Simulation summary

With r2SCAN-L, we obtain for TiVCo4 (F-43m) (remark: doubtful: it includes the strain energy of another functional's geometry) a ΔHf of -0.14 eV/atom. With r2SCAN+SOC, we obtain for Nb10Pb7 (P-31m) (-2.4% biaxial strain in the (0001) plane) a density of states within about 0.4 eV of the Fermi energy of 0.627 states/eV per atom, a total energy per atom referenced to zero strain of 13.40 meV/atom and a mean biaxial stress (tension positive) of -4.075 GPa. With HSE06, we obtain for RbPH (P1) (on the lattice of CsPH) a computed band-gap energy of 2.56 eV. With r²SCAN, we obtain for NbMnAs (P-62m) (remark: not the ground state; doubtful) a ΔHf of -0.47 eV/atom. With HSE06, we obtain for TiB (Pnma) (+2.4% biaxial strain in the (010) plane, other dimensions held) a density of states within about 0.2 eV of the Fermi energy of 0.355 states/eV per atom, a total energy per atom referenced to zero strain of 20.80 meV/atom and a mean biaxial stress (tension positive) of 12.48 GPa. With PBEsol+SOC, we obtain for LaCo2Zn2 (I4/mmm) (on the lattice of LaPt2Zn2) a net magnetic moment μ of 0.35 μB per atom. With r2SCAN+D3(BJ), we obtain for C13H12N2O2 (P-1) a V/N of 9.2 Å^3/atom. When C13H12N2O2 (P-1) is measured, the volume is 10.06 Å³/atom (298 K, diffraction). With optB88-vdW, we obtain for NbMoWPt2Si6 (P1) (remark: doubtful: the average over energy may be far from the value at the Fermi level itself, and can even change the other way) a density of states within about 0.4 eV of the Fermi energy of 0.468 states/eV per atom.